Simulation summary

Crystal & Space group & Case & Theory & Remark & Result & lab value \\
\hline
rhombohedral CHfSiV & R3m & at a pressure of 20 GPa & PBEsol & doubtful: the average over energy may be far from the value at the Fermi level itself, and can even change the other way & density of states within about 0.2 eV of the Fermi level 0.671 states/eV per atom & - \\
manganese bromide & - & nanosheet, isotropic in-plane strain of +1% & PBE & - & net magnetic moment 1.7 μB per atom & - \\
Hf3W3Ga2 & R32 & - & AM05 & - & calculated band gap 0.0 eV & - \\
tetragonal Ge₂OS & P4̄m2 & - & LDA & - & volume 17 Å³ per atom & - \\
trigonal GaInNSb & P3m1 & under biaxial strain of +1% in the (0001) plane & PBEsol & - & strain normal to the (0001) plane -0.635 % & - \\
orthorhombic La₂MoN₆W & Pmm2 & - & PBE & - & volume 14 Å³ per atom & - \\
Nb2CAs MAX phase & P63/mmc & -1.2% biaxial strain in the (0001) plane & PET-OMat-S (machine-learned potential) & - & energy relative to the unstrained cell 3.986 meV/atom; mean in-plane stress, positive in tension -3.663 GPa & - \\
monoclinic Co₃Fe₃Ni₄Pd₂ & Cm & - & PBEsol & - & volume 11 Å³ per atom & - \\
ε-Ag₃Sn & Pmmn & ε_biax = +4.5% in the (010) plane, all other strains zero & PET-MAD-S 1.6 (machine-learned potential) & - & energy relative to the unstrained cell 34.33 meV/atom; mean in-plane stress, positive in tension 5.789 GPa & - \\
Ca2RuO4 & Cmce & +1.5% uniaxial strain along [010] & LDA & - & density of states within about 0.4 eV of the Fermi level 0.469 states/eV per atom; spin polarisation near the Fermi level -7.27 %; largest spin moment on one atom 0.659 μB & Ca2RuO4 (Pbca): ordered moment = 1.3 μB (for Ru, by neutron diffraction, on a powder) \\
orthorhombic AsIn₂P & Ama2 & - & PBEsol & - & energy relative to the I-42d order 2.214 meV/atom & - \\
tetragonal CoCu₂Ti & P4mm & - & WC & doubtful & density of states within about 0.2 eV of the Fermi level 0.557 states/eV per atom & - \\